formula, symmetry, system, measured, theory, remark, result
In2SeS, Pmn2_1, at 4 GPa, -, PET-OMat-S (machine-learned potential), -, cell volume per atom 23.2 Å³/atom
rock-salt LiCl, Fm-3m, -, "LiCl (Fm-3m): highest zone-centre phonon = 201 cm⁻¹ (film, far-infrared transmission)", DFT-PBE, without LO-TO splitting, highest phonon wavenumber at q = 0 (without LO–TO splitting) 168 cm⁻¹